DFT results

When ordered Ba₀.₅Sr₀.₅ZrO₃ [P4/mmm, no. 123] (+0.75% biaxial strain in the (001) plane) is calculated with PBEsol (remark: doubtful), the harmonic mean of the directional hole effective masses is 1.236 m_0.
When In5P2As2Sb [Imm2] is calculated with PBEsol, the ΔE_f is -0.2 eV atom⁻¹.
When a nanosheet of calcium lead iodide (CaPb₃I₈) (+3% biaxial strain in its plane) is calculated with PET-MAD-S 1.6 (machine-learned potential), the E(ε) − E(0) is 6.448 meV per atom and the average in-plane stress σ_2D (+ tensile, − compressive) is 0.529 N/m.
When NbMoRu₂ intermetallic [P4/mmm, no. 123] (+1.5% biaxial strain in the (100) plane, other dimensions held) is calculated with PET-OMAD-S (machine-learned potential), the E(ε) − E(0) is 11.35 meV per atom and the mean in-plane stress (negative in compression) is 7.849 GPa.
We ran PBE on ordered Ta₀.₂₅Nb₀.₇₅Se₂ [P2/m, no. 10] (+1.5% biaxial strain in the (100) plane, other dimensions held) and found that its density of states N(E) averaged over approximately E_F ± 0.4 eV is 0.648 states/eV per atom.
We ran WC on FePdNi₂ intermetallic [R3m, no. 160] (-2% uniaxial strain along [0001]) and found that its total magnetic moment per atom is 1.1 μB/atom.
When cubic perovskite RuBaO₃ [Pm3̄m, no. 221] is calculated with SevenNet-l3i5 (machine-learned potential), the ΔE_f is -1.7 eV atom⁻¹.
We ran r2SCAN on strontium hafnium titanium oxide (Sr₃HfTi₂O₉) [P4/mmm, no. 123] (+0.8% biaxial strain in the (110) plane) and found that its E(ε) − E(0) is 1.679 meV per atom and its mean in-plane stress (negative in compression) is 2.898 GPa.
When MnZn intermetallic [Pm3̄m, no. 221] (+2% biaxial strain in the (110) plane) is calculated with PBE, the total magnetic moment per atom is 1.4 μB/atom.
When MoFe₂Al intermetallic [I4/mmm, no. 139] (+0.75% biaxial strain in the (001) plane) is calculated with EAM (force field) (remark: doubtful), the E(ε) − E(0) is 0.795 meV per atom and the mean in-plane stress (negative in compression) is 1.237 GPa.
We ran PBE+D3(BJ) on In₆Te₃Se₂S [Cm, no. 8] and found that its mean atomic volume is 32 Å³ per atom.
We ran PBEsol on ZrNbMo₂ intermetallic [P2/m, no. 10] (remark: without LO-TO splitting) and found that its top zone-centre optical mode is 245 cm-1.
We ran PET-OMat-S (machine-learned potential) on Cu₅NiSn₂ intermetallic [Amm2, no. 38] and found that its bulk modulus K is 114 GPa.
When alpha-SnSe [Pnma, no. 62] (+2.4% biaxial strain in the (100) plane) is calculated with GLLB-SC, the harmonic mean of the directional hole effective masses is 0.344 m_0. As measured, unstrained SnSe (orthorhombic Pnma (layered, black-phosphorus-like)) has a hole mass of 0.2 m_e (Shubnikov-de Haas oscillations).
When NaNiTiF6 [P321] is calculated with r2SCAN, the maximum site-projected spin moment is 1.740 Bohr magnetons.
We ran LDA on Ni₃Au intermetallic [Imm2, no. 44] (+1% biaxial strain in the (010) plane) and found that its density of states N(E) averaged over approximately E_F ± 0.2 eV is 1.774 states/eV per atom, its mean Fermi speed is 1.659 10⁵ m/s, its DOS spin polarization near E_F is -75.98 % and its maximum site-projected spin moment is 0.533 Bohr magnetons.
We ran GLLB-SC on copper zinc zirconium sulfide (Cu₂ZnZrS₄) [I4̄2m, no. 121] (-2.25% uniaxial strain along [001]) and found that its calculated minimum direct band gap is 2.353 eV.
We ran LDA on a nanosheet of hafnium niobium sulfide (HfNbS₄) (-1% biaxial strain in its plane) and found that its work function is 5.7 eV.
When bulk Janus 3R-MoSSe is calculated with LDA, the ΔE_f is -0.9 eV atom⁻¹.
When Fe₄PtNi₃ intermetallic [C2/m, no. 12] is calculated with SevenNet-0 (machine-learned potential), the polycrystalline shear modulus in the Voigt-Reuss-Hill approximation is 50.09 GPa and the isotropic Young's modulus in the Voigt–Reuss–Hill (VRH) scheme is 134.8 GPa.
We ran LDA on a sheet of MgO and found that its calculated E_g is 4.1 eV.
We ran PBEsol on M'-type TaYO₄ and found that its conduction-band effective mass is 1.69 m_0.
When tungsten molybdenum chromium nitride (WMo₂CrN₄) [P3m1, no. 156] (-1.5% uniaxial strain along [0001]) is calculated with PET-OMat-S (machine-learned potential), the mean atomic volume is 10 Å³ per atom.
We ran r2SCAN+rVV10 on Ni3Fe [Pmmn] and found that its total magnetic moment per atom is 1.3 μB/atom. Measurements on Ni3Fe (Pm-3m) find a saturation moment per atom of 1.183 μB (magnetic induction).
When Re₂FeCu intermetallic [Pmm2, no. 25] (-1.2% uniaxial strain along [001]) is calculated with vdW-DF-cx, the total magnetic moment per atom is 0.3 μB/atom.
When 2H-SiC is calculated with WC, the mean atomic volume is 10 Å³ per atom. Experimentally, it has a volume of 10.34 Å³/atom (diffraction).
When W4Cr [R-3m] (-3% biaxial strain in the (11-20) plane) is calculated with r2SCAN, the density of states N(E) averaged over approximately E_F ± 0.2 eV is 0.476 states/eV per atom, the E(ε) − E(0) is 50.19 meV per atom and the mean in-plane stress (negative in compression) is -18.72 GPa.
We ran PBE on 10H-ZnS [P6₃mc, no. 186] (-3% biaxial strain in the (10-10) plane) and found that its conduction-band effective mass is 0.18 m_0. Experimentally, unstrained ZnS (phase not stated) has an electron mass of 0.28 m_e (at Γ).
When ordered Si₀.₇₅Ge₀.₂₅O₂ [C2, no. 5] is calculated with PBEsol, the conduction-band effective mass is 0.60 m_0.
When ordered Na₀.₅Li₀.₅GaSe₂ [C222₁, no. 20] is calculated with PBEsol, the density ρ is 3.955 g/cm³, the mean distance to the closest neighbouring atom is 2.462 Å, the cell parameter a is 9.190 Å, the lattice parameter b is 9.650 Å, the c is 9.189 Å and the mean Ga-site bond distance (CN = 4) is 2.410 Å.
When ordered Hg₀.₅Cd₀.₅Se₀.₅Te₀.₅ [Pmm2, no. 25] is calculated with PBE+D3(BJ), the mean atomic volume is 32 Å³ per atom.
When Fe5Co3 [Cmmm] (-0.75% biaxial strain in the (001) plane) is calculated with MEAM (force field), the mean atomic volume is 11 Å³ per atom.